Calculated properties

1. monoclinic SrTiSiO$_5$ (C2/c): DD-r2SCANH with spin-orbit coupling excess of the least direct gap over the band gap by DD-r2SCANH 0.09 eV
2. tetragonal rubidium copper palladium chloride (Rb$_2$CuPdCl$_5$) (P4/mmm): HSE06 net moment 0.00 μB per atom
3. rhombohedral RbBr$_2$Cl (R3m): r2SCAN with independent particles and HSE06's gap, at long wavelengths long-wave birefringence by independent particles 0.888, long-wave refractive index by independent particles 1.95
4. monoclinic tantalum dioxide fluoride (Cc): r2SCAN energy of formation -3.25 eV per atom
5. LiZnSi2P (R3m): r2SCAN electronic permittivity 12.23, lowest optical vibration at Γ 103 cm⁻¹, highest vibration at Γ, with the longitudinal shift 548 cm⁻¹, polar coupling factor 1/ε∞ − 1/ε0 0.0142
6. hexagonal intermetallic NaPd$_3$Tl$_6$ (P6/mmm): r2SCAN net moment 0.00 μB per atom
7. PON (P41), temperature: 300: Boltzmann equation in PET-MAD, on a structure that the potential relaxed and DFT didn't share of the lattice thermal conductivity that is tunnelling between modes at 300 K by the Boltzmann equation in a learned potential 3 %, share of the heat-carrying phonons' scattering that is by four-phonon collisions at 300 K by the Boltzmann equation in a learned potential 16 %, free path beyond which half of the heat is carried at 300 K by the Boltzmann equation in a learned potential 18.6 nm
8. cubic sodium gold oxide (Na$_3$AuO) (Pm$\bar{3}$m): r2SCAN, averaged at 300 K mean hole mass 1.30 mₑ
9. Rb6HgTe4 (P63mc): HSE06 calculated band gap 1.95 eV
10. rock-salt calcia: HSE06 volume 13.8 Å³ per atom [expt.: volume 13.92 Å³/atom (300 K, diffraction)]
11. orthorhombic potassium metagermanate (Cmc2$_1$): r2SCAN, averaged at 300 K mean hole mass 20.098 mₑ
12. rhombohedral calcium iridium copper hydride (CaIrCuH$_6$) (R3m): r2SCAN density 5.64 g/cm³, cohesive energy 3.41 eV/atom
13. hexagonal potassium lithium aluminum antimonide (KLiAl$_2$Sb$_2$) (P$\bar{6}$m2): r2SCAN+rVV10 density-of-states mass of the electrons 0.70 mₑ, electron mass in the lightest direction 0.37 mₑ, electron mass in the heaviest direction 0.67 mₑ, electrons' distance to the next band at their edge 1.34 eV, density-of-states mass of the holes 1.46 mₑ, hole mass in the lightest direction 0.14 mₑ
14. Rb2P2S6 (Immm): HSE06+D3 energy of formation -0.81 eV per atom
15. tetragonal lithium manganese selenide (LiMnSe$_2$) (P4/mmm): r2SCAN net moment 1.00 μB per atom
16. orthorhombic potassium hafnium oxide (K$_2$HfO$_3$) (Cmcm): r2SCAN, of the electrons alone, at long wavelengths refractive index 1.693, birefringence 0.097